DFT results

Within r2SCAN+U+rVV10, Cs<sub>3</sub>Mo<sub>2</sub>Cl<sub>9</sub> [P6<sub>3</sub>/mmc, hexagonal] is found to have an atomic volume of 29 A^3/atom. In the lab, it shows a volume of 29.37 Å³/atom (diffraction).